Q: What does MS2 give for Al2PAs [R3m] (+0.5% uniaxial deformation along [0001])?
A: The volume is 22 Å³ per atom.

Task: estimate the r2SCAN result for TiIrSi4 [Amm2].
Answer: volume 14 Å³ per atom

Q: What does CHGNet 0.3.0 (machine-learned potential) give for AlGa2P3 [I-4m2]?
A: The volume is 21 Å³ per atom.

Task: estimate the LDA result for CoPd2NiGe4 [Pm] (+0.75% uniaxial strain along [001]).
Answer: volume 14 Å³ per atom

Q: What does SevenNet-l3i5 (machine-learned potential) give for β-FeB [Pnma]?
A: The volume is 8 Å³ per atom.
As measured, it has a volume of 8.23 Å³/atom (300 K, diffraction).

Q: What does LDA give for Rb3Ag3Bi2 [P-6m2]?
A: The volume is 31 Å³ per atom.

Q: What does SevenNet-0 (machine-learned potential) give for La2MnCoSi2 [P-4m2] (-1% (001) biaxial strain)?
A: The volume is 20 Å³ per atom.

Q: What does GFN1-xTB (tight binding) give for rock-salt InAs [Fm-3m] (+1.6% uniaxial strain along [110])?
A: The volume is 19 Å³ per atom.
In experiments on unstrained InAs (F-43m), the volume is 27.79 Å³/atom (diffraction).

Task: estimate the PBE result for Mg2GeSiO6 [Cc] (+2.4% uniaxial deformation along [010]).
Answer: volume 12 Å³ per atom

Task: estimate the PET-OMAD-S (machine-learned potential) result for TaNb2VO10 [Pm] (at p = 3 GPa).
Answer: volume 13 Å³ per atom

Q: What does PBEsol give for anti-K2NiF4-type Ba4As2O (+1.6% (100) biaxial strain)?
A: The volume is 33 Å³ per atom.

Task: estimate the MACE-MPA-0 (machine-learned potential) result for EuCdZnP2 [P3m1] (-3% (11-20) biaxial strain).
Answer: volume 21 Å³ per atom